DFT results

| Crystal | Space group | Case | Method | Result | measured |
|---|---|---|---|---|---|
| Li2AcSbS4 | C2, No. 5 | - | HSE06 hybrid DFT | calculated energy band gap 1.97 eV | - |
| CdNiF6 | P312 | - | r²SCAN+U | net spin moment 0.00 μB/atom | - |
| RhSbTe | Pca2_1, No. 29 | - | r2SCAN meta-GGA | static dielectric constant κ 28.8 | - |
| Sr2CaF6 | Immm, No. 71 | - | r2SCAN meta-GGA | V/N 15.2 Å³ per atom | - |
| K2(N3)I | P4/mbm | - | r2SCAN meta-GGA | net spin moment 0.00 μB/atom | - |
| Y2SiCl2 | P-3m1, No. 164 | - | Boltzmann transport at a constant relaxation time (r²SCAN's bands fitted to HSE06's, with spin-orbit coupling) | constant-relaxation-time thermoelectric power for 10²⁰ electrons/cm³ at 600 K -204 μV K⁻¹; hole conductivity effective mass m*_c (p = 10²⁰ cm⁻³, T = 600 K) 1.06 m_e; p-type Seebeck coefficient S (CRTA, p = 10²⁰ cm⁻³, T = 600 K) 255 μV K⁻¹; n-type PF_best/PF_worst at 600 K and the optimal doping for the best axis 16.5; peak σS² along the most favourable axis relative to σS² along the least favourable axis at equal p-type doping (600 K) 681.4; complexity factor (n-type, 10²⁰ carriers/cm³, 600 K) 5.8 | - |
| SrGeSeS | Cmc21 | - | r²SCAN+rVV10 | formation energy -1.38 eV per atom | - |
| Ta2Nb3 | I4/mmm, No. 139 | - | r2SCAN meta-GGA | net spin moment 0.00 μB/atom | - |
| Na2Nb4O11 | Cmm2, No. 35 | - | DFT-LDA | V/N 12.6 Å³ per atom | Na2Nb4O11 (C2/c): volume 12.01 Å³/atom (diffraction) |
| K4AuBO3 | P-6m2 | - | r²SCAN+rVV10 | V/N 20.6 Å³ per atom | - |
| K2TeI2Cl4 | I4/m, No. 87 | - | r²SCAN+rVV10 | V/N 32.9 Å³ per atom | - |
| Li4AgH3 | R-3m, No. 166 | - | optB86b-vdW | mass per unit volume 2.83 g cm⁻³; density of states at the Fermi energy 0.10 per eV per atom | - |
| Si7AsH7 | P1, No. 1 | - | r²SCAN+rVV10 | electron effective mass for density of states calculations 1.89 m_e; electron effective mass in the lightest direction 0.16 m_e; electron effective mass in the heaviest direction 7.77 m_e; vertical energy gap from the conduction band edge to the next band up 0.46 eV; valence-band DOS effective mass 0.86 m_e; lowest hole effective mass in any crystal direction 0.16 m_e | - |
| K2TlAsS3 | Cm, No. 8 | - | at 0 K, r²SCAN+rVV10 | largest component of the clamped Pockels tensor 11.79 pm/V; constant-strain EO figure of merit n³r in the most favorable direction 141.9 pm/V; maximum ratio of clamped n³r to the dielectric constant in the field direction 12.63 pm/V | - |
| InAlSiO4 | Pnma, No. 62 | - | r²SCAN+rVV10 | net spin moment 0.00 μB/atom | - |
| Pb3HfSiS7 | P-3, No. 147 | - | r²SCAN+rVV10 | V/N 26.7 Å³ per atom | - |
| BaSn(PO4)2 | R-3, No. 148 | - | DFT (PBEsol) | fraction of the positive contribution to thermal expansion canceled by modes with negative Grüneisen parameters at room temperature (PBEsol) 0.0 % | - |
| ZrGeF6 | R3, No. 146 | - | r2SCAN meta-GGA | mass per unit volume 3.42 g cm⁻³; cohesive energy 5.10 eV per atom | - |
| LiPd3Sn2 | P6/mmm, No. 191 | - | r2SCAN meta-GGA | V/N 19.8 Å³ per atom | - |
| CuAuGa8 | Cmmm, No. 65 | - | r2SCAN meta-GGA | V/N 18.3 Å³ per atom | - |
| FrUTaO6 | Pnma, No. 62 | temperature: 300 | Boltzmann equation in r²SCAN | avg. lattice thermal conductivity (LTC) at room temperature with the r2SCAN meta-GGA 1.61 W/m-K; lattice contribution to the thermal conductivity along the least conducting axis at room temperature, calculated by solving the BTE with the r²SCAN functional 1.55 W/m-K; anisotropy factor κ_lat(max)/κ_lat(min) at room temperature from the BTE with the r2SCAN meta-GGA 1.07; mean phonon Γ/ω (r2SCAN, 300 K) 3.4 %; off-diagonal share of the lattice thermal conductivity at room temperature from r2SCAN Boltzmann transport 30 % | - |
| CaCl2-type CaBr2 | - | - | r2SCAN meta-GGA | mass per unit volume 3.35 g cm⁻³; E_compound − E_competing phases 7 meV/atom; cohesive energy 3.89 eV per atom | density 3.38 g/cm³ (298 K), cohesive energy 257.3 kcal/mol |
| half-Heusler HfRuSb | - | - | r²SCAN+rVV10 | formation energy -0.60 eV per atom | - |
| Ba2LaTaO6 | C2/m, No. 12 | - | HSE06 hybrid DFT | net spin moment 0.00 μB/atom | - |